- VCd3AgO6 (space group R-3c): PBE+U lattice parameter along the a axis 9.324 angstrom, lattice constant c 11.80 angstrom
- Sn2KCl5 (space group I4/mcm), at 2 GPa: GGA-PBE lattice parameter along the a axis 7.867 angstrom, lattice constant c 13.55 angstrom, density ρ 3.594 g/cm3, ⟨d_NN⟩ 2.771 angstrom, shortest K–neighbor distance in the first coordination shell 3.311 angstrom, longest center-to-vertex distance in the K coordination polyhedron 3.387 angstrom
- CuAl2-type NiZr2, +1.6% biaxial strain in the (001) plane: GGA-PBE lattice parameter along the a axis 6.606 angstrom, lattice constant c 5.149 angstrom, density ρ 7.128 g/cm3, ⟨d_NN⟩ 2.718 angstrom, shortest Ni–neighbor distance in the first coordination shell 2.575 angstrom, longest center-to-vertex distance in the Ni coordination polyhedron 2.790 angstrom [experimental value: unstrained NiZr2 (I4/mcm): density = 7.234 g/cm³ (single crystal, 293 K); unstrained NiZr2 (I4/mcm): a = 6.487, c = 5.266 Å (diffraction)]
- AuCd-type PtMo: GGA-PBEsol lattice parameter along the a axis 4.455 angstrom, b lattice parameter 2.718 angstrom, lattice constant c 4.913 angstrom, density ρ 16.25 g/cm3, ⟨d_NN⟩ 2.718 angstrom [experimental value: a = 4.475, b = 2.729, c = 4.914 Å (on the paper's own axes); PtMo (phase not stated): density = 15.7 g/cm³ (approximate)]
- La2WTe6 (space group R-3), at 1.5 GPa: GGA-PBE lattice parameter along the a axis 7.815 angstrom, lattice constant c 15.49 angstrom, density ρ 7.463 g/cm3, ⟨d_NN⟩ 2.838 angstrom, average first-shell bond length around the Te site 2.725 angstrom
- Ti2CuAl (space group P4/mmm), -1% biaxial strain in the (001) plane: r²SCAN lattice parameter along the a axis 2.788 angstrom, lattice constant c 15.38 angstrom, density ρ 5.172 g/cm3, ⟨d_NN⟩ 2.724 angstrom, shortest Cu–neighbor distance in the first coordination shell 2.684 angstrom, longest center-to-vertex distance in the Cu coordination polyhedron 2.788 angstrom
- Sr7CaZr8O24 (space group Pm-3m): GGA-PBE lattice parameter along the a axis 8.341 angstrom, density ρ 5.058 g/cm3, ⟨d_NN⟩ 2.256 angstrom
- PdPtTe4 (space group C2/m), +0.8% biaxial strain in the (001) plane: GGA-PBEsol lattice parameter along the a axis 12.47 angstrom, b lattice parameter 4.070 angstrom, lattice constant c 6.971 angstrom, density ρ 9.265 g/cm3, ⟨d_NN⟩ 2.694 angstrom, shortest Pd–neighbor distance in the first coordination shell 2.694 angstrom
- MgCa3O4 (space group P4/mmm): GGA-PBEsol lattice parameter along the a axis 3.308 angstrom, lattice constant c 9.258 angstrom, density ρ 3.419 g/cm3, ⟨d_NN⟩ 2.233 angstrom
- orthorhombic PbCl2, +0.75% biaxial strain in the (010) plane: r²SCAN lattice parameter along the a axis 7.717 angstrom, b lattice parameter 4.517 angstrom, lattice constant c 9.232 angstrom, density ρ 5.740 g/cm3, ⟨d_NN⟩ 2.855 angstrom, shortest Cl–neighbor distance in the first coordination shell 2.834 angstrom [experimental value: PbCl2 (Pnma): a = 7.605 Å (compiled crystal data, on the paper's own axes); unstrained PbCl2 (Pnma): density = 5.85 g/cm³ (293 K)]
- Pt7Gd2SiP3 (space group I-4m2): PBE+U lattice parameter along the a axis 4.124 angstrom, lattice constant c 26.35 angstrom
- MoTi2N3 (space group P-3m1): GGA-PBEsol lattice parameter along the a axis 2.955 angstrom, lattice constant c 7.493 angstrom, density ρ 6.847 g/cm3, ⟨d_NN⟩ 2.103 angstrom, shortest Mo–neighbor distance in the first coordination shell 2.160 angstrom, longest center-to-vertex distance in the Mo coordination polyhedron 2.160 angstrom